Computed values

MoTlF6 (Fm-3m)
functional: PBEsol
volume per atom: 25.1 Å^3/atom

hexagonal PbMgSSe (P-6m2), (0001) biaxial strain, ε = +0.8%
functional: PBEsol
volume per atom: 23.2 Å^3/atom

PtCo2Pd (P3m1)
functional: r2SCAN
volume per atom: 13.3 Å^3/atom

tetragonal Au2PtCd3 (P4/mmm)
functional: OFR2
volume per atom: 17.8 Å^3/atom

Ta5C3P2 (R-3m)
functional: PET-OMat-S (machine-learned potential)
volume per atom: 13.1 Å^3/atom

Pb6CdSTe6 (R3m), +1% biaxial strain in the (0001) plane
functional: r2SCAN
volume per atom: 32.9 Å^3/atom

monoclinic C10H9BrClNO2 (P21), under 2 GPa pressure
functional: r²SCAN+rVV10+SOC
volume per atom: 9.5 Å^3/atom
expt.: C10H9BrClNO2 (P21) at ambient pressure: volume 10.69 Å³/atom (110 K, diffraction)

L12 AgPt3
functional: PET-OMAD-S (machine-learned potential)
volume per atom: 15.3 Å^3/atom
expt.: volume 14.83 Å³/atom (diffraction)

tetragonal Fe3CrV4 (P4/mmm)
functional: PBEsol
volume per atom: 11.5 Å^3/atom

orthorhombic InAu3Sb2 (Cmcm), ε_[100] = +1%, uniaxial
functional: r2SCAN
volume per atom: 23.4 Å^3/atom

rhombohedral Al2Ga2N3P (R3m), (0001) biaxial strain, ε = -0.5%
functional: PET-MAD-S 1.6 (machine-learned potential)
volume per atom: 12.6 Å^3/atom

HfMnRhGe (F-43m)
functional: BLYP
volume per atom: 15.5 Å^3/atom

cubic MoLi2Se4 (Fd-3m)
functional: PET-OMAD-S (machine-learned potential)
volume per atom: 22.6 Å^3/atom

CeRuAsO (P4/nmm)
functional: r2SCAN
volume per atom: 17.2 Å^3/atom

rock-salt ScN (Fm-3m)
functional: SevenNet-0 (machine-learned potential)
volume per atom: 11.5 Å^3/atom
expt.: volume 11.39 Å³/atom (diffraction)

Cs5LiSbAs (R3m)
functional: PBEsol
volume per atom: 41.8 Å^3/atom

TeI4 (I41/amd)
functional: SevenNet-0+D3(BJ) (machine-learned potential)
volume per atom: 41.0 Å^3/atom

tetragonal AlZn5Ag2 (I4/mmm), starting from the I4mm structure
functional: r2SCAN
volume per atom: 15.1 Å^3/atom

L12-ordered CuAu3
functional: MACE-MPA-0 (machine-learned potential)
volume per atom: 16.7 Å^3/atom
expt.: volume 15.76 Å³/atom (diffraction)

AuSnSb (P213), +2% biaxial strain in the (001) plane
functional: r2SCAN
volume per atom: 25.6 Å^3/atom

monoclinic VBaI4 (P2/m)
functional: vdW-DF-cx
volume per atom: 37.8 Å^3/atom

trigonal AuPt2Te6 (P-31m)
functional: HSE06
volume per atom: 25.3 Å^3/atom

cubic BiRuTi6 (Pm-3), under 6 GPa pressure
functional: PBEsol
volume per atom: 15.9 Å^3/atom

rhombohedral HfNiLa2O6 (R-3)
functional: HSE06
remark: not the ground state
volume per atom: 13.0 Å^3/atom

monoclinic Au4V (C2/m), (100) biaxial strain, ε = +2%
functional: HSE06
volume per atom: 17.5 Å^3/atom

rhombohedral AgK2Cs3Sb2 (R-3m), (10-10) biaxial strain, ε = -2.4%
functional: r2SCAN
volume per atom: 40.5 Å^3/atom

rhombohedral CdMgSSe (R3m)
functional: HSE06
volume per atom: 25.8 Å^3/atom

monoclinic Ge2Se3 (C2/c)
functional: PET-OMat-S (machine-learned potential)
remark: doubtful: it relaxed to a cell whose proportions differ from the given one's by over 8%
volume per atom: 26.8 Å^3/atom

orthorhombic Au3Pt2Fe4 (Imm2)
functional: r2SCAN
volume per atom: 14.9 Å^3/atom

Cu4PbSiS4Se2 (Cm), -3.6% biaxial strain in the (001) plane
functional: r2SCAN
volume per atom: 19.5 Å^3/atom

orthorhombic NbTi3CN3 (Amm2)
functional: r2SCAN
volume per atom: 10.0 Å^3/atom

TlSiTe3 (C2/m)
functional: r²SCAN+D3(BJ)
volume per atom: 32.3 Å^3/atom